First-principles data

compound & symmetry & case & method & remark & result & observed \\
\hline
Tl$_3$BO$_3$ & P6$_3$/m, #176 & gallium on the boron site (Ga$_{\mathrm{B}}$), on 1 of 4 sublattice sites & DD-RSH-CAM & - & computed widest gap in the density of states around E$_F$ 2.076 eV; computed gap between the highest occupied and lowest unoccupied levels 2.076 eV & - \\
α-cristobalite GeO$_2$ & P4$_1$2$_1$2, #92 & - & GW (G0W0@r²SCAN) & - & computed widest gap in the density of states around E$_F$ 6.347 eV; computed gap between the highest occupied and lowest unoccupied levels 6.347 eV & GeO2 (rutile, P42/mnm): band gap 4.68 eV (10 K, optical absorption) \\
Ga$_5$AlP$_5$As & P3m1, #156 & - & hybrid DFT (HSE06) & - & computed widest gap in the density of states around E$_F$ 1.861 eV; computed gap between the highest occupied and lowest unoccupied levels 1.861 eV & - \\
2H-WSe2 & P63/mmc & Pt substituting for W, 12.5% Pt & hybrid DFT (HSE06) & - & computed widest gap in the density of states around E$_F$ 0.698 eV; computed gap between the highest occupied and lowest unoccupied levels 0.698 eV & undoped WSe2 (P63/mmc): band gap 1.16 eV (single crystal, indirect, photocurrent spectroscopy) \\
Al$_2$O$_3$ & Pm, #6 & nitrogen on the oxygen site (N$_{\mathrm{O}}$) (site 8 of 9), on 1 of 18 sublattice sites & GW (G0W0@r²SCAN) & doubtful & computed widest gap in the density of states around E$_F$ 4.231 eV & undoped Al2O3 (α, R-3c): band gap 8.8 eV (direct) \\
hexagonal Gd$_2$O$_3$ & P$\bar{3}$m1, #164 & sodium on the gadolinium site (Na$_{\mathrm{Gd}}$), 25% Na substitution & TASK & - & computed widest gap in the density of states around E$_F$ 4.614 eV; computed gap between the highest occupied and lowest unoccupied levels 0.000 eV & undoped Gd2O3 (Ia-3): band gap 5.3 eV (approximate) \\
F$_6$NaRhSr & P312 & neutral Cu$_{\mathrm{i}}$, 27 atoms per supercell & DFT (PBEsol) & - & computed widest gap in the density of states around E$_F$ 0.752 eV; computed gap between the highest occupied and lowest unoccupied levels 0.752 eV & - \\
scheelite-type BaWO$_4$ & - & - & DFT (r2SCAN) & - & computed widest gap in the density of states around E$_F$ 5.182 eV; computed gap between the highest occupied and lowest unoccupied levels 5.182 eV & - \\
spinel CdIn2O4 & Fd-3m & - & LDA (VWN) & - & computed widest gap in the density of states around E$_F$ 0.941 eV; computed gap between the highest occupied and lowest unoccupied levels 0.941 eV & - \\
Hf$_2$Zr$_2$TiSe$_{10}$ & P3m1, #156 & neutral oxygen interstitial (O$_{\mathrm{i}}$), 45-atom simulation cell & HSE06+D3(BJ) & - & computed widest gap in the density of states around E$_F$ 0.654 eV; computed gap between the highest occupied and lowest unoccupied levels 0.654 eV & - \\
orthorhombic perovskite ZnGeO$_3$ & - & platinum on the germanium site (Pt$_{\mathrm{Ge}}$), on 1 of 8 sublattice sites & DFT-LDA & - & computed widest gap in the density of states around E$_F$ 1.529 eV; computed gap between the highest occupied and lowest unoccupied levels 1.529 eV & - \\
KAuHgS2 & P-1 & Mg substituting for Au, 1 in 6 & WC & - & computed widest gap in the density of states around E$_F$ 1.453 eV; computed gap between the highest occupied and lowest unoccupied levels 0.000 eV & - \\